First-principles data

An ultrathin sheet of ZnIn2S4 (-3% uniaxial strain along a shortest lattice vector) was studied in DFT (LDA), where its mean distance to the nearest neighbour equals 2.382 Å, its height between the outermost atoms equals 9.349 Å, its shortest distance from In to its first shell of neighbours equals 2.383 Å, its longest distance from In to its first shell of neighbours equals 2.754 Å and its transverse strain in the plane equals 1.438 %.
SiGe7 [Pmm2] was studied in DFT (LDA), where its energy of formation equals 0.01 eV per atom.
ZnSiN2 [R3m] was studied in PET-OMAD-S (machine-learned potential), where its volume equals 10.5 Å³ per atom.
Within MACE-MPA-0 (machine-learned potential), HgSnCO [R3m] (+5.4% shear strain between [1-100] and [0001]) (remark: without LO-TO splitting) is found to have a top optical phonon of 558 cm⁻¹.
InGaGe [P63/mmc] was studied in DFT-PBEsol, where its volume equals 22.3 Å³ per atom.
Within DFT (LDA), CrMnTe2 [P4/mmm] is found to have a density of states within about 0.2 eV of the Fermi level of 0.743 states/eV per atom, a mean Fermi velocity of 5.023 10⁵ m/s, a spin polarisation near the Fermi level of -11.07 % and a largest spin moment on one atom of 3.582 μB.
An ultrathin sheet of B2PN (-1.5% biaxial strain in its plane) was studied in GFN1-xTB (tight binding), where its energy relative to the unstrained cell equals 13.57 meV/atom and its mean in-plane stress, positive in tension equals -4.186 N/m.
tetragonal ZrO2 (+1% uniaxial strain along [001]) was studied in DFT-PBE, where its mean electron mass equals 0.82 electron masses.
L12 Pt3Ni [Pm-3m] was studied in DFT-PBE (remark: not the ground state), where its energy of formation equals -0.07 eV per atom.
Ti2HfCN2 [I4/mmm] (-1.5% uniaxial strain along [001]) was studied in DFT-r2SCAN, where its volume equals 10.5 Å³ per atom.
Within DFT-PBEsol, ZrAl3-type Pd3In (started as I4/mmm (form 1)) is found to have a volume of 15.6 Å³ per atom.
Within PET-OMat-S (machine-learned potential), Cd3ZnPbSeTe4 [C222] (remark: without LO-TO splitting) is found to have a top optical phonon of 161 cm⁻¹.
Within LDA (VWN), L10 FePd [P4/mmm] is found to have a density of states within about 0.2 eV of the Fermi level of 0.649 states/eV per atom, a spin polarisation near the Fermi level of -58.44 % and a largest spin moment on one atom of 2.826 μB. As measured, FePd (P4/mmm) has an ordered moment of 3.01 μB (for Fe, extrapolated from room temperature to 0 K, by neutron diffraction).
Within DFT (LDA), FeNbAs2Cl2 [P-6m2] (+2% biaxial strain in the (0001) plane) is found to have a net moment of 0.07 μB per atom.
WVS2Se2 [P-6m2] (-1% uniaxial strain along [1-100]) was studied in PBE+D3(BJ), where its net moment equals 0.12 μB per atom.
Within DFT-r2SCAN, WMoO6 [Imma] (-1.5% biaxial strain in the (001) plane) is found to have a longest distance from W to its first shell of neighbours of 1.883 Å and a strain normal to the (001) plane of 1.996 %.
Mg2GeSiN4 [Pc] (-1.5% uniaxial strain along [001]) was studied in DFT-PBE, where its energy relative to the unstrained cell equals 1.818 meV/atom and its uniaxial stress, positive in tension equals -3.273 GPa.
Within CHGNet 0.3.0 (machine-learned potential), ZrSi5N8 [Pm] (-0.8% biaxial strain in the (100) plane) is found to have an energy relative to the unstrained cell of 1.110 meV/atom and a mean in-plane stress, positive in tension of -1.873 GPa.
TaGeSi [Fdd2] (+1.5% uniaxial strain along [100]) was studied in DFT-PBEsol, where its theoretical band gap equals 0.00 eV. As measured, unstrained TaGeSi (phase not stated) has a band gap of 0 eV (metallic, no gap).
Within DFT-PBE, AlB2-type TaB2 [P6/mmm] is found to have a volume of 9.2 Å³ per atom. As measured, it has a volume of 8.93 Å³/atom (diffraction).
Within DFT-PBE, Cs2AuO4 [I4/mmm] is found to have a theoretical band gap of 0.00 eV.
Within WC, NbZrV2Si4 [Pmm2] is found to have a theoretical band gap of 0.00 eV.
Within DFT (LDA), c-Zr3N4 [I-43d] is found to have a hole mass (harmonic mean over directions) of 0.773 m_e.
La2FeGaO6 [P4/mmm] was studied in DFT-PBEsol, where its theoretical band gap equals 0.00 eV.
Cd7MgSe8 [P3m1] was studied in DFT-PBEsol, where its energy of formation equals -0.64 eV per atom.
Sn2PbSi [Pmm2] (-1.5% biaxial strain in the (001) plane) was studied in DFT-PBE, where its longest distance from Si to its first shell of neighbours equals 2.737 Å and its strain normal to the (001) plane equals 1.507 %.
SnGe3 [P-4m2] was studied in DFT-r2SCAN (remark: without LO-TO splitting), where its top optical phonon equals 263 cm⁻¹.
Ta5VB4 [P-3m1] was studied in DFT-PBE, where its net moment equals 0.00 μB per atom.
wurtzite InSb was studied in PET-OMat-S (machine-learned potential), where its volume equals 36.5 Å³ per atom. Experimentally, InSb (F-43m) has a volume of 33.85 Å³/atom (diffraction).
Within DFT-PBEsol, Nb2Mo2CP3 [P3m1] is found to have an energy of formation of -0.69 eV per atom.
ScCrH2 [Pmmm] (+2% uniaxial strain along [001]) was studied in MACE-MPA-0 (machine-learned potential) (remark: without LO-TO splitting), where its top optical phonon equals 1337 cm⁻¹.
Within DFT-PBEsol, Tl3AsS3 [R3m] (at 1.5 GPa) is found to have a mean electron mass of 0.25 electron masses.